rock-salt PbTe, +1% (001) biaxial strain; GGA-PBEsol; density ρ 8.154 g/cm3; ⟨d$_{NN}$⟩ 3.219 Å; distance from tellurium to the closest atom in its first coordination shell 3.219 Å; largest Te–ligand distance in the first coordination shell 3.254 Å; perpendicular strain ε$_⊥$ along the (001) normal -0.074 % [measured: unstrained PbTe (rock salt, Fm-3m): density = 8.164 g/cm³]
Cd$_3$HgS$_2$Se$_2$ in #25, +0.75% (100) biaxial strain; PBE+D3(BJ); CBM effective mass 0.05 m_0
Ge$_3$Si$_3$N$_8$ in #174, under 5 GPa; GGA-PBE; relative volume change -2.376 %
CoPd2Ni in P2/m; GGA-PBEsol; density of states N(E) averaged over approximately E$_F$ ± 0.2 eV 1.356 states/eV per atom; Fermi-surface average of v$_F$ 2.480 10⁵ m/s; spin polarization P close to the Fermi level -76.94 %; maximum atom-resolved spin moment 1.934 Bohr magnetons; directionally averaged bare plasma frequency 6.089 eV; ρ × λ (directional average) 6.181 10⁻¹⁶ Ω m²
Cu2CaSiTe4 in I-42m; PET-OMAD-S (machine-learned potential); bulk modulus B$_0$ 45 GPa
SiGe15 in P3m1; GGA-PBEsol; lattice parameter a 4.003 Å; length of lattice vector c 26.23 Å; density ρ 5.098 g/cm3; ⟨d$_{NN}$⟩ 2.449 Å; distance from silicon to the closest atom in its first coordination shell 2.425 Å; largest Si–ligand distance in the first coordination shell 2.436 Å
h-BN in P63/mmc, -2.25% biaxial strain in the (0001) plane; rev-vdW-DF2; CBM effective mass 0.52 m_0
Al$_2$AsSb in #115, [110] axis strained uniaxially by -1%; GGA-PBEsol (remark: without LO-TO splitting); highest optical phonon frequency at Γ 358 cm-1
NbN in I41md; GGA-PBE; Hill shear modulus 234.9 GPa; isotropic Young's modulus in the Voigt–Reuss–Hill (VRH) scheme 564.8 GPa; elastic tensor component C$_{11}$ 693.9 GPa; elastic tensor component C$_{12}$ 143.8 GPa; elastic tensor component C$_{13}$ 140.1 GPa [measured: NbN (phase not stated): shear modulus = 156 GPa (isotropic average); NbN (ε, hexagonal, P63/mmc): Young's modulus = 480 GPa]
NiSi$_2$ in #225, [001] axis strained uniaxially by +3.6%; PET-OMat-S (machine-learned potential); average volume per atom 13.4 Å^3/atom [measured: unstrained NiSi2 (Fm-3m): volume = 13.17 Å³/atom (diffraction)]
wurtzite GaP in #186; GW (G₀W₀@PBE); theoretical bandgap 2.04 eV [measured: GaP (P63mc): band gap = 2.19 eV (nanostructure, film, 10 K, photoluminescence excitation)]
α-B in R-3m; SCAN; theoretical bandgap 1.68 eV [measured: B (phase not stated): band gap = 1.55 eV (298 K)]
TaP in #225; GGA-PBE; density ρ 10.81 g/cm3; ⟨d$_{NN}$⟩ 2.534 Å; lattice parameter a 5.068 Å; ⟨d$_{NN}$⟩ (P site, 6-fold coordination) 2.534 Å [measured: TaP (NbAs type, I41md): density = 10.9 g/cm³]
CsVI$_3$ in #194, antiferromagnetic order between adjacent (0001) planes; GGA-PBEsol; magnetic moment 0.00 μB per atom
Ti$_5$V$_2$C$_2$N$_5$ in #160, -1.5% (0001) biaxial strain; PET-OMAD-S (machine-learned potential); average volume per atom 9.0 Å^3/atom
RuCuAl2 in Cmmm, -1.5% biaxial strain in the (100) plane; SCAN; density of states N(E) averaged over approximately E$_F$ ± 0.4 eV 0.282 states/eV per atom